| Crystal | Symmetry | System | Method | Remark | Magnetic moment [μB/atom] | measured |
|---|---|---|---|---|---|---|
| ZrMnGe | - | (001) surface slab, ~14 Å thick, indexed on the ordered crystal's axes, outermost Zr replaced by Hf | SOGGA | - | 0.00 | - |
| (100) Sc₂Mn₂Ga₂C surface | C2/m, no. 12 | 4.3-Å-thick slab | r2SCAN | - | 1.09 | - |
| (001) DyNiIn₂ surface | Cmcm, no. 63 | 3.7-Å-thick slab | HSE06 | - | 1.43 | - |
| MnFe3 | P4/mmm | - | PBEsol | - | 1.79 | - |
| CsHg₂GaSe₄ | - | (001) surface slab, ~9 Å thick, indexed on the ordered crystal's axes, outermost Hg replaced by Cu | HSE06 | doubtful: a missing or small moment may come from starting with too little spin, or none | 0.00 | - |
| NdCoGe₂ | Cmcm, no. 63 | - | mBEEF | - | 0.83 | - |
| RuCoNiAl | I-4m2 | (100) surface, 5.4 Å film | r2SCAN | - | 0.90 | - |
| (100) beta-bismuth ferrite surface | - | 5.5-Å-thick slab | r2SCAN+rVV10 | not the ground state | 1.00 | - |
| (110) elpasolite Rb₂NaCrF₆ surface | - | 11.9-Å-thick slab | LDA | - | 0.30 | - |
| Na2AuCoO4 | Amm2 | (010) surface, 5.4 Å film | PBEsol | not the ground state | 0.25 | - |
| (100) NpCuPO surface | P4/nmm, no. 129 | 3.7-Å-thick slab | HSE06 | - | 0.78 | - |
| (100) Mn₃Ni surface | I4/mmm, no. 139 | 5.2-Å-thick slab | PBEsol | doubtful | 0.90 | - |
| rutile VO2 | P42/mnm | - | PBEsol+U | - | 0.33 | - |
| Cs₄RuO₄ | - | (010) surface slab, thickness ≈ 13 Å, indices referred to the ordered cell | HISS | - | 0.22 | - |
| MgCd₂S₃ | - | (101̄0) surface slab, parent-cubic {211} orientation, thickness of about 10 Å, with replacement of the outermost cadmium by manganese | PBEsol | - | 0.56 | - |
| dysprosium oxychloride (DyOCl) | P4/nmm, no. 129 | - | PBE0 | - | 1.67 | saturation moment per atom 3.067 μB (tetragonal PbFCl-type, single crystal, in a saturating field, along a, 2 K, magnetometry) |
| L21 TaCo₂Ga | - | - | MS-B86bl | - | 0.50 | - |
| zircon-type praseodymium chromate(V) | - | - | PBEsol | - | 0.50 | - |
| (112̄0) MnRh₃Ga₂ surface | P3̄m1, no. 164 | 6.3-Å-thick slab | r2SCAN | - | 0.80 | - |
| (100) AgSnMnTe₃ surface | P2₁/m, no. 11 | 15.1-Å-thick slab | PBEsol | - | 0.67 | - |
| (110) Co₃CuAl₄ surface | P2/m, no. 10 | 4.6-Å-thick slab | PBEsol | - | 0.12 | - |
| (001) LaCrS₃ surface | Pnma, no. 62 | 6.5-Å-thick slab | r2SCAN | - | 0.60 | - |
| FeCo3 | I4/mmm | (100) surface, 3.5 Å film | r2SCAN | - | 2.20 | - |
| (110) MoMnIrSi surface | F4̄3m, no. 216 | 8.4-Å-thick slab | r2SCAN+rVV10 | doubtful | 0.51 | - |
| (010) TlFeBr₃ surface | Pnma, no. 62 | 7.6-Å-thick slab | HSE06 | - | 0.80 | - |
| CoO₈Cl₂ | R3̄, no. 148 | 2D form, layer count 2 | rVV10 | - | 0.27 | - |
| V₂CrS₆ | C2/m, no. 12 | 2D form, 1 layer thick | LDA | - | 0.17 | - |
| Ir₄Pt₂Al₃Co₃ | I4/mmm, no. 139 | - | rVV10 | - | 0.35 | - |
| (101̄1) Ru₄Co surface | R3̄m, no. 166 | 9.1-Å-thick slab | PBEsol | - | 0.32 | - |
| (110) WCo₃Al₂ surface | P4/mmm, no. 123 | 3.9-Å-thick slab | r2SCAN | - | 0.40 | - |
| Ru₄Ir₄Co | - | (100) surface slab, ~8 Å thick, indexed on the ordered crystal's axes, outermost Ir replaced by Rh | LDA | - | 0.04 | - |
| YFe₄Si₂ | P4₂/mnm, no. 136 | - | HSE06 | - | 1.44 | - |